DFT results

DFT (PBEsol) run on Fe2Co3 (P3m1, #156) finished: lattice parameter a = 2.462 Å, c = 20.47 Å, density ρ = 8.917 g/cm³, mean nearest-neighbour distance = 2.446 Å, smallest first-neighbour distance of iron = 2.462 Å, d_max from Fe to its first coordination shell = 2.575 Å
DFT (r2SCAN) run on BaMgAg2Al (I-4m2, #119), +1% uniaxial strain along [110] finished: lattice parameter a = 4.540 Å, c = 12.15 Å, density ρ = 5.363 g/cm³, mean nearest-neighbour distance = 2.898 Å, smallest first-neighbour distance of silver = 2.742 Å, d_max from Ag to its first coordination shell = 2.998 Å
DFT (r2SCAN) run on Ca2WInO6 (Fm-3m, #225), at 8 GPa finished: lattice parameter a = 7.954 Å, density ρ = 6.266 g/cm³, mean nearest-neighbour distance = 2.114 Å, smallest first-neighbour distance of oxygen = 1.923 Å, d_max from O to its first coordination shell = 2.054 Å, ΔV/V = -4.119 %
DFT (r2SCAN) run on Ti2Ta5 (R-3m, #166) finished: lattice parameter a = 4.651 Å, c = 19.96 Å, density ρ = 13.33 g/cm³, mean nearest-neighbour distance = 2.817 Å, smallest first-neighbour distance of titanium = 2.795 Å, d_max from Ti to its first coordination shell = 2.873 Å
DFT (PBEsol) run on TiMoPtSi3 (Amm2, #38), +1.2% uniaxial strain along [001] finished: lattice parameter a = 3.271 Å, cell parameter along the b axis = 4.003 Å, c = 13.15 Å, density ρ = 8.160 g/cm³, mean nearest-neighbour distance = 2.519 Å, smallest first-neighbour distance of platinum = 2.364 Å
DFT (PBEsol) run on NbCo3 (I4/mmm, #139) finished: lattice parameter a = 3.595 Å, c = 7.243 Å, density ρ = 9.570 g/cm³, mean nearest-neighbour distance = 2.542 Å, smallest first-neighbour distance of niobium = 2.542 Å, d_max from Nb to its first coordination shell = 2.551 Å
r2SCAN+rVV10 run on h-BN, -3% biaxial strain in the (0001) plane finished: lattice parameter a = 2.426 Å, c = 6.487 Å, density ρ = 2.492 g/cm³, mean nearest-neighbour distance = 1.401 Å, smallest first-neighbour distance of boron = 1.401 Å, d_max from B to its first coordination shell = 1.401 Å [measured: unstrained BN (h-BN, P63/mmc): a = 2.504, c = 6.66 Å (298 K, X-ray structural analysis); unstrained BN (hexagonal, P63/mmc): density 2.25 g/cm³ (theoretical)]
DFT (r2SCAN) run on SrAg2GeS2Se2 (P1) finished: lattice parameter a = 6.936 Å, cell parameter along the b axis = 7.118 Å, c = 7.848 Å, density ρ = 5.127 g/cm³, mean nearest-neighbour distance = 2.445 Å, smallest first-neighbour distance of sulfur = 2.222 Å
DFT (r2SCAN) run on Sr3Ge2O7 (I4/mmm, #139), +1.5% uniaxial strain along [110] finished: lattice parameter a = 3.856 Å, c = 19.88 Å, density ρ = 5.843 g/cm³, mean nearest-neighbour distance = 2.071 Å, smallest first-neighbour distance of oxygen = 1.883 Å, d_max from O to its first coordination shell = 1.928 Å
DFT (r2SCAN) run on ZrCoSn (P-62m, #189) finished: lattice parameter a = 7.083 Å, c = 3.609 Å, density ρ = 8.542 g/cm³, mean nearest-neighbour distance = 2.682 Å [measured: a = 7.133, c = 3.571 Å (diffraction)]
HSE06+D3 run on CAl4Cl6O (R3m, #160) finished: lattice parameter a = 12.61 Å, c = 7.156 Å, density ρ = 1.764 g/cm³, mean nearest-neighbour distance = 1.944 Å, smallest first-neighbour distance of oxygen = 1.131 Å, d_max from O to its first coordination shell = 1.131 Å
DFT (r2SCAN) run on MgY3Rh3Zn2 (Amm2, #38) finished: lattice parameter a = 3.911 Å, cell parameter along the b axis = 12.45 Å, c = 7.150 Å, density ρ = 6.968 g/cm³, mean nearest-neighbour distance = 2.721 Å
DFT (r2SCAN) run on Ag2Al (C2/c, #15) finished: lattice parameter a = 8.540 Å, cell parameter along the b axis = 5.014 Å, c = 5.476 Å, density ρ = 8.162 g/cm³, mean nearest-neighbour distance = 2.788 Å, lattice angle β of the conventional cell = 122.6 ° [measured: Ag2Al (Mg type (hP2), P63/mmc): density 8.12 g/cm³]
DFT (r2SCAN) run on Ta2B (I4/mcm, #140) finished: lattice parameter a = 5.790 Å, c = 4.873 Å, density ρ = 15.15 g/cm³, mean nearest-neighbour distance = 2.464 Å, smallest first-neighbour distance of boron = 2.436 Å, d_max from B to its first coordination shell = 2.477 Å [measured: a = 5.78 Å (tetragonal), density 15.16 g/cm³ (X-ray)]
DFT (r2SCAN) run on Li4Nb4SO7 (Cm, #8), +0.75% biaxial strain in the (001) plane finished: lattice parameter a = 22.60 Å, cell parameter along the b axis = 2.982 Å, c = 5.103 Å, density ρ = 5.367 g/cm³, mean nearest-neighbour distance = 2.105 Å, smallest first-neighbour distance of niobium = 2.106 Å
DFT (PBEsol) run on MgZnSSe (Pm) finished: lattice parameter a = 5.665 Å, cell parameter along the b axis = 3.980 Å, c = 7.974 Å, density ρ = 3.708 g/cm³, mean nearest-neighbour distance = 2.394 Å, lattice angle β of the conventional cell = 90.02 °
DFT (r2SCAN) run on WMo6 (C2/m, #12) finished: lattice parameter a = 18.13 Å, cell parameter along the b axis = 4.464 Å, c = 2.737 Å, density ρ = 11.45 g/cm³, mean nearest-neighbour distance = 2.732 Å, lattice angle β of the conventional cell = 95.74 °
DFT (PBEsol) run on Ti3CrC4 (R-3m, #166) finished: lattice parameter a = 2.986 Å, c = 29.23 Å, density ρ = 5.376 g/cm³, mean nearest-neighbour distance = 2.101 Å
DFT (r2SCAN) run on LaRhPdSbAs (P4/nmm, #129) finished: lattice parameter a = 4.522 Å, c = 10.12 Å, density ρ = 8.740 g/cm³, mean nearest-neighbour distance = 2.703 Å, smallest first-neighbour distance of arsenic = 2.469 Å, d_max from As to its first coordination shell = 2.469 Å
DFT (r2SCAN) run on CuZrP2 (P4/nmm, #129), at 3 GPa finished: lattice parameter a = 3.573 Å, c = 9.253 Å, density ρ = 6.091 g/cm³, mean nearest-neighbour distance = 2.501 Å, smallest first-neighbour distance of copper = 2.392 Å, d_max from Cu to its first coordination shell = 2.527 Å
DFT (PBEsol) run on AuAg4CuSn4 (Pm, #6), +1% biaxial strain in the (001) plane finished: lattice parameter a = 5.981 Å, cell parameter along the b axis = 4.669 Å, c = 7.501 Å, density ρ = 9.312 g/cm³, mean nearest-neighbour distance = 2.767 Å, smallest first-neighbour distance of gold = 2.748 Å
rVV10 run on AtIBr2 (Cmc21, #36) finished: lattice parameter a = 7.421 Å, cell parameter along the b axis = 9.379 Å, c = 9.029 Å, density ρ = 5.250 g/cm³, mean nearest-neighbour distance = 2.833 Å, smallest first-neighbour distance of astatine = 2.842 Å
hybrid DFT (HSE06) run on LiYTi2O6 (R3, #146), +0.5% uniaxial strain along [11-20] finished: lattice parameter a = 5.272 Å, c = 13.49 Å, density ρ = 4.395 g/cm³, mean nearest-neighbour distance = 1.922 Å, smallest first-neighbour distance of yttrium = 2.216 Å, d_max from Y to its first coordination shell = 2.372 Å
DFT (r2SCAN) run on MgGa2O4 (Pnma) finished: lattice parameter a = 9.040 Å, cell parameter along the b axis = 2.890 Å, c = 10.17 Å, density ρ = 5.695 g/cm³, mean nearest-neighbour distance = 1.979 Å, smallest first-neighbour distance of oxygen = 1.909 Å [measured: MgGa2O4 (spinel, Fd-3m): density 5.298 g/cm³ (X-ray density)]